Computed values

We ran r²SCAN on CdZn5SSe5 in P3m1 (-2.4% uniaxial strain along [11-20]) and found that its atomic volume is 23.0 Å³ per atom.
We ran GGA-PBEsol on LaCrO4 in I41/a and found that its atomic volume is 13.1 Å³ per atom.
When monoclinic ordered Bi2Se0.5S0.5Te2 in Pm is calculated with rev-vdW-DF2, the atomic volume is 32.7 Å³ per atom.
When Si2GeSn in P2/m (+1.5% biaxial strain in the (010) plane) is calculated with LDA, the atomic volume is 23.9 Å³ per atom.
We ran GGA-PBEsol on orthorhombic Ru3Ir4Co in Amm2 (+1.5% uniaxial deformation along [100]) and found that its atomic volume is 13.4 Å³ per atom.
When rhombohedral Mg3S2Se in R3m is calculated with GGA-PBEsol, the atomic volume is 23.7 Å³ per atom.
We ran LDA on CO2 in Pbcn and found that its atomic volume is 12.6 Å³ per atom. Experiment gives CO2 (Pa-3) a volume of 14.82 Å³/atom (150 K, diffraction).
When cubic SnTe2 in Pa-3 (-1.5% (111) biaxial strain) is calculated with GGA-PBEsol, the atomic volume is 34.6 Å³ per atom.
When Li7TaO6 in R3 is calculated with HSE, the atomic volume is 9.1 Å³ per atom.
We ran GGA-PBEsol on orthorhombic Ti12HfIn3 in Imm2 (P = 3 GPa) and found that its atomic volume is 17.2 Å³ per atom.
When A15 Nb3Al in Pm-3n (-0.5% uniaxial strain along [001]) is calculated with HSE, the atomic volume is 17.2 Å³ per atom.
We ran MS-PBEl on trigonal LaInGeN2O2 in P3m1 and found that its atomic volume is 16.5 Å³ per atom.